Calculations on the β-Sn3N4 (0001) surface (P63/m) (film thickness 5.2 Å) with PBEsol yield a CBM depth below vacuum of 5.6 eV. With LDA, we obtain for the (010) surface of Sn2CdSeTe2 (P21/m) (8.8 Å film) (remark: doubtful: it includes the strain energy of another functional's geometry) an E_surf of 0.3 J m⁻². With PBE, we obtain for a neutral Ti vacancy in TiTaSi4 (F222) (36-atom cell, from the pure elements) (remark: doubtful: it includes the strain energy of another functional's geometry) a formation enthalpy of 3.8 eV. Calculations on a neutral Sc vacancy (site 2 of 3) in ordered Sc0.625Al0.375N (C2/m) (cell size N_atoms = 32) with HSE06 (remark: doubtful) yield a total spin magnetic moment of the cell of 0.250 Bohr magnetons and a largest local spin magnetic moment μ_spin of 0.293 Bohr magnetons. With r²SCAN+D3(BJ), we obtain for I substituting for Te (site 2 of 6) in InSb3Te6 (R3m) (1 in 24) a lattice parameter a of 4.279 angstrom, a cell parameter along the c axis of 62.03 angstrom, an average distance from the dopant site to its 3 nearest neighbors of 3.214 angstrom and a change in average atomic volume of 1.400 %. With PBE, we obtain for ScHgGaO4 (R3m) an effective mass of electrons of 0.32 mₑ. Calculations on AlCu (C2/m) with LDA yield a D(E) averaged from about 0.2 eV below to about 0.2 eV above E_F of 0.304 states/eV per atom and a mean magnitude of the group velocity on the Fermi surface of 9.814 10⁵ m/s. Calculations on WO3 (Im-3) with HSE03 yield a computed widest band gap in the vicinity of the Fermi level of 1.168 eV and a computed energy of the lowest unoccupied state relative to the highest occupied state of 1.168 eV. As measured, WO3 (P21/c) has a band gap of 2.7 eV. With MACE-MPA-0 (machine-learned potential), we obtain for RuFe2Pd (P4/mmm) (remark: not the ground state) a ΔH_f of 0.1 eV atom⁻¹. Calculations on Sr2LaIn (Fm-3m) with PBE+D3(BJ)+SOC yield a D(E) averaged from about 0.4 eV below to about 0.4 eV above E_F of 1.604 states/eV per atom. Calculations on a neutral Si vacancy in ordered Ge0.75Si0.25 (C2/m) (+0.8% biaxial strain in the (100) plane (cubic {111}), 32-atom supercell) with PBEsol yield an average nearest-neighbor outward relaxation at the defect site of -0.307 angstrom and a maximum host-atom displacement of 0.395 angstrom. With PBEsol, we obtain for the (0001) surface of ilmenite-type MgSnO3 (R-3) (18.8 Å film) a nearest-neighbor distance averaged over all atoms of 2.020 angstrom, a film thickness measured between the outermost atomic centers of 16.98 angstrom and a smallest interatomic separation of 1.901 angstrom. With LDA, we obtain for the Sc2Ni2SnTe (11-20) surface (R3m) (film thickness 4.3 Å) a computed direct band gap of 0.280 eV. Calculations on the Al5InP3As3 (010) surface (Cm) (film thickness 12.0 Å) with HSE06@PBE yield an E_vac − E_VBM of 5.8 eV. Calculations on the Ni2AuIn2 (11-20) surface (P3m1) (film thickness 6.4 Å) with PBEsol yield a D(E) averaged from about 0.2 eV below to about 0.2 eV above E_F of 0.592 states/eV per atom. Calculations on the GaAl2N3 (010) surface (Imm2) (film thickness 18.7 Å) with PBE+D3(BJ) yield an E_vac − E_VBM of 5.7 eV. Calculations on a Mg atom occupying a Hf lattice site in AlB2-type HfB2 (P6/mmm) (25% Mg-doped) with r²SCAN yield a lattice parameter a of 3.121 angstrom, a cell parameter along the c axis of 3.485 angstrom, an average distance from the dopant site to its 12 nearest neighbors of 2.504 angstrom and a change in average atomic volume of -0.589 %. With MACE-MPA-0 (machine-learned potential), we obtain for WSSe (P-3m1) (remark: doubtful: it includes the strain energy of another functional's geometry) a ΔH_f of -0.7 eV atom⁻¹. With PBE+D3(BJ), we obtain for MgSiO3 (C2/m) (remark: doubtful: it includes the strain energy of another functional's geometry) a ΔH_f of -2.9 eV atom⁻¹. Experimentally, MgSiO3 (enstatite, Pbca) has a formation enthalpy of -1546.8 kJ/mol (298 K). With PBE, we obtain for a neutral Y-on-Sc antisite (site 1 of 2) in YSc2InN4 (Pmm2) (cell size N_atoms = 32) an average nearest-neighbor outward relaxation at the defect site of 0.063 angstrom and a maximum host-atom displacement of 0.068 angstrom. Calculations on the Zr2TiN3 (10-10) surface (P-3m1) (film thickness 10.9 Å) with PBE (remark: doubtful: it includes the strain energy of another functional's geometry) yield an E_surf of 2.6 J m⁻². With HSE06@PBE, we obtain for a N atom occupying an O lattice site (site 7 of 8) in Zr2MoWO10 (Cm) (10% N-doped) a computed widest band gap in the vicinity of the Fermi level of 1.637 eV, a computed energy of the lowest unoccupied state relative to the highest occupied state of 1.637 eV, a total spin magnetic moment of the cell of 1 Bohr magnetons and a largest local spin magnetic moment μ_spin of 0.215 Bohr magnetons. Calculations on C substituting for N (site 4 of 4) in AlInN2 (Cm) (1 in 16) with PBE yield a ΔE_sub of 3.4 eV. Calculations on a free-standing 2D crystal of ordered Al0.5Ga0.5Te with r²SCAN yield a lattice parameter a of 4.084 angstrom, a b-axis length of 10.05 angstrom, a nearest-neighbor distance averaged over all atoms of 2.566 angstrom, a separation of the outermost nuclei along the surface normal of 3.583 angstrom, an average nearest-neighbor distance around Al (CN = 4) of 2.611 angstrom and an average nearest-neighbor distance around Ga (CN = 4) of 2.668 angstrom. Calculations on a sheet of GeSiP2 (Cm) (1 layer) with HSE06@PBE yield an E_vac − E_VBM of 6.0 eV. Calculations on bcc Fe (Im-3m) with PBE yield a D(E) averaged from about 0.2 eV below to about 0.2 eV above E_F of 0.957 states/eV per atom, a mean magnitude of the group velocity on the Fermi surface of 3.896 10⁵ m/s, a spin polarization ratio near the Fermi energy of 46.26 % and a largest local spin magnetic moment μ_spin of 2.255 Bohr magnetons. Experiment gives it an ordered moment of 2.2 μB (bcc, for Fe, 0 K, neutron diffraction). With PBE, we obtain for ordered LiBr0.5Cl0.5 (P4/mmm) a bulk elastic modulus of 29 GPa. Calculations on HfSnSeS3 (C2/m) with HSE06 yield a computed bandgap energy of 0.7 eV. With LDA, we obtain for a P atom occupying a Se lattice site (site 1 of 2) in Cd3Se2Te (P21) (1/8 substitution) (remark: doubtful: it includes the strain energy of another functional's geometry) a ΔE_sub of 1.8 eV. With WC, we obtain for an As atom occupying a Se lattice site (next to 1 Mg and 3 Zn) in ordered Mg0.5Zn0.5Se (P3m1) (1/18 substitution) a computed widest band gap in the vicinity of the Fermi level of 1.307 eV and a computed energy of the lowest unoccupied state relative to the highest occupied state of 0.000 eV. With HSE06@PBE, we obtain for a neutral S vacancy (site 1 of 4) in ordered Mg0.25Zn0.75S (P3m1) (biaxial ε_∥ = +1% on (0001), 32 atoms/cell) a computed widest band gap in the vicinity of the Fermi level of 2.341 eV and a computed energy of the lowest unoccupied state relative to the highest occupied state of 2.341 eV. Experiment gives Mg0.25Zn0.75S (alloy, P63mc) a band gap of 3.95 eV (film, 300 K, optical transmission). Calculations on Ti2GeO6 (C2) with PBE yield a ΔH_f of -2.6 eV atom⁻¹.